Computed values

Calculations on Ta5In11 [P4mm] with r²SCAN yield a volume of 20.5 Å³ per atom.
Calculations on Zr4Ga2S [C2/m] with r²SCAN yield a volume of 19.5 Å³ per atom.
Calculations on ZrPd5Ag2 [I4/mmm] with LAK yield a volume of 17.5 Å³ per atom.
With GGA-PBEsol, we obtain for ordered TiSi0.5Ge0.5 [C2/m] a volume of 14.9 Å³ per atom.
With r2SCAN+D3(BJ), we obtain for RuO4 [C2/c] (at 3 GPa) a volume of 12.9 Å³ per atom.
Calculations on LiGaS2 [I-42d] with PET-MAD-S 1.6+D3(BJ) (machine-learned potential) yield a volume of 19.6 Å³ per atom. When LiGaS2 (Pna21) is measured, the volume is 20.01 Å³/atom (diffraction).
With GGA-PBEsol, we obtain for Mo16AgAu [C2/m] (+0.8% uniaxial strain along [100]) a volume of 15.6 Å³ per atom.
Calculations on Ga2Te2ClBr [P1] (Cm order) with rVV10 yield a volume of 32.1 Å³ per atom.
Calculations on davemaoite (CaSiO3) [Pm-3m] with WC yield a volume of 9.1 Å³ per atom. As measured, CaSiO3 (P-1) has a volume of 13.36 Å³/atom (diffraction).
With rVV10, we obtain for C5H5NO3 [Pnma] (at 4 GPa) a volume of 8.3 Å³ per atom. Experiment gives C5H5NO3 (Pnma) at ambient pressure a volume of 10.29 Å³/atom (293 K, diffraction).
Calculations on ScOs2Ge2 [I4/mmm] with GGA-PBEsol yield a volume of 16.8 Å³ per atom.
With revTPSS, we obtain for Ta4Mo3 [I4/mmm] a volume of 16.6 Å³ per atom.
With GGA-PBEsol, we obtain for Y3Sc3AsTe5 [Cm] a volume of 25.7 Å³ per atom.
Calculations on Ti2V2SiGe [I4mm] with GGA-PBEsol yield a volume of 14.4 Å³ per atom.
With r²SCAN, we obtain for Y2AsPO6 [R3m] a volume of 17.1 Å³ per atom.
With MACE-MPA-0 (machine-learned potential), we obtain for Sc3Ti3Rh4In6 [Amm2] a volume of 18.7 Å³ per atom.
Calculations on Ga4PAsBiSb [Pm] with GGA-PBEsol yield a volume of 25.6 Å³ per atom.
With GGA-PBEsol, we obtain for Ta5Ir4Pd [P4/mmm] a volume of 15.7 Å³ per atom.
With HSE06, we obtain for Y3Co2Zn [P4/mmm] (remark: doubtful) a volume of 21.5 Å³ per atom.
Calculations on MnOs6Al5 [Cmmm] with GGA-PBEsol yield a volume of 13.3 Å³ per atom.
With r²SCAN, we obtain for Pb7Se3Te4 [R-3m] a volume of 32.5 Å³ per atom.
Calculations on Ti2Si5C7 [R3m] (-1.5% biaxial strain in the (0001) plane) with MACE-MPA-0 (machine-learned potential) yield a volume of 11.1 Å³ per atom.
With PET-OMAD-S+D3(BJ) (machine-learned potential), we obtain for SiSSe [P21/c] (-2% uniaxial strain along [001]) a volume of 22.4 Å³ per atom.
Calculations on Ca4ZnTe4S [Immm] with HSE06 yield a volume of 29.2 Å³ per atom.
Calculations on BaCa2Ag2Ga2 [R-3m] with GGA-PBEsol yield a volume of 27.4 Å³ per atom.
Calculations on EuPt [P63/mmc] with HISS yield a volume of 26.8 Å³ per atom.
Calculations on ordered Ru2Si0.5Ge0.5 [Pmn21] with GGA-PBEsol yield a volume of 13.2 Å³ per atom.
Calculations on Ti4Mn3Ru [Pmmm] with GGA-PBEsol yield a volume of 13.1 Å³ per atom.
Calculations on PdZrF6 [R-3] (at 6 GPa) with GGA-PBEsol yield a volume of 12.7 Å³ per atom.
Calculations on Pt2Co2GeSi3 [Pm] with GGA-PBEsol yield a volume of 13.3 Å³ per atom.
With vdW-DF2, we obtain for HfSnS3Se [Pm] (remark: doubtful: this method may have relaxed the cell to another structure than the given one) a volume of 26.9 Å³ per atom.
Calculations on InAlSbAs [P3m1] with PET-MAD-S 1.6+D3(BJ) (machine-learned potential) yield a volume of 28.5 Å³ per atom.